Computed values

According to r²SCAN+rVV10, hexagonal BaO (P6_3/mmc, No. 194) has an E_form of -2.8 eV/atom. When BaO (Fm-3m) is measured, the formation enthalpy is -133.4 kcal/mol, or -2.892 eV/atom (heat of oxidation per mole of metal).
According to r²SCAN, the (0001) surface plane of hexagonal Fe3SiZr2 (P6_3/mmc, No. 194) has a γ_surf of 2.5 J/m^2.
At the r²SCAN level, the (312) surface of KAg9Al2 (I41/amd) shows a γ_surf of 0.8 J/m^2.
At the r²SCAN level, orthorhombic AsFeTa (Pnma, No. 62) shows a maximum local magnetic moment of 1.49 Bohr magnetons, a saturation magnetisation μ_0M_s of 0.00 T, a magnitude of the spin polarisation of the Fermi-level density of states of 0.00 % and an energy change from FM to the most stable non-FM ordering of -54 meV per magnetic atom.
At the r²SCAN level, CeHfNi2 (Amm2) shows a cell volume per atom of 18 Å³ per atom.
At the r²SCAN level, orthorhombic HfMoV (Imma, No. 74) shows a cell volume per atom of 17 Å³ per atom.
According to GGA-PBEsol, PaN (Fm-3m) has a magnetic moment per atom of 0.0 Bohr magnetons per atom.
According to G0W0@r²SCAN, CsSr2Nb3O10 (P4/mmm) has a min. Eg^dir (G0W0, r2SCAN start) of 3.87 eV and a lowest direct bandgap relative to the fundamental bandgap (one-shot GW from r2SCAN) of 0.51 eV.
According to r²SCAN, orthorhombic BeCoRe (Imma, No. 74) has an elastic shear modulus of 153 GPa and an elastic modulus of 386 GPa.
According to r²SCAN, tetragonal Co3Ga16Sm4 (P4/mmm, No. 123) has an elastic shear modulus of 66 GPa and an elastic modulus of 160 GPa.
At the r²SCAN+rVV10 level, cubic BeCd3Te4 (P-43m, No. 215) shows a calculated energy band gap of 1.7 eV.
At the r²SCAN level, the (20-21) surface plane of hexagonal ErInIr (P-62m, No. 189) shows a γ_surf of 1.3 J/m^2.
According to r²SCAN+U+rVV10, CuTiF6 (P-1) has an E_form of -2.9 eV/atom.
According to r²SCAN, cubic B6Co21Mn2 (Fm-3m, No. 225) has an E_form of -0.1 eV/atom.
According to LDA against the same mixture relaxed again, orthorhombic HS2Sb (Pnma, No. 62) (compare: mixture) has a ΔE_LDA vs. competing-phase mixture of -11 meV atom⁻¹.
According to HSE, orthorhombic MgO4Sr3 (Amm2, No. 38) has a calculated energy band gap of 3.8 eV.
At the r²SCAN level, monoclinic BaF5Y (C2/c, No. 15) shows a cell volume per atom of 15 Å³ per atom.
According to r²SCAN, the (100) surface plane of tetragonal CCoGd (P4_2/mmc, No. 131) has a γ_surf of 2.3 J/m^2.
At the r²SCAN level, monoclinic Ca2Mn3O8 (C2/m, No. 12) shows an incompressibility of 147 GPa. When it is measured, the bulk modulus is 130 GPa (monoclinic layered, 120 K, high-pressure neutron powder diffraction).
At the r²SCAN level, cubic AlPt6Ti (Fm-3m, No. 225) shows an elastic shear modulus of 107 GPa and an elastic modulus of 282 GPa.
According to OFR2, cubic Fe3Si (Fm-3m, No. 225) has a volumetric mass density of 7.64 g/cm³ and an electronic DOS g(EF) of 0.67 per eV per atom. Experimentally, it has a density of 7.191 g/cm³ (single crystal, 293 K).
According to r²SCAN+U+rVV10, monoclinic F19O5V6 (Cm, No. 8) has an incompressibility of 30 GPa.
According to diffusion Monte Carlo on cohesion (with LDA's fixed nodes), monoclinic Al2O6Sr3 (P2_1/c, No. 14) has a DMC cohesive energy of 5.74 eV/atom.
At the r²SCAN level, the (0001) surface plane of hexagonal GaNi2 (P6_3/mmc, No. 194) (spin-unpolarized) shows a γ_surf of 1.8 J/m^2.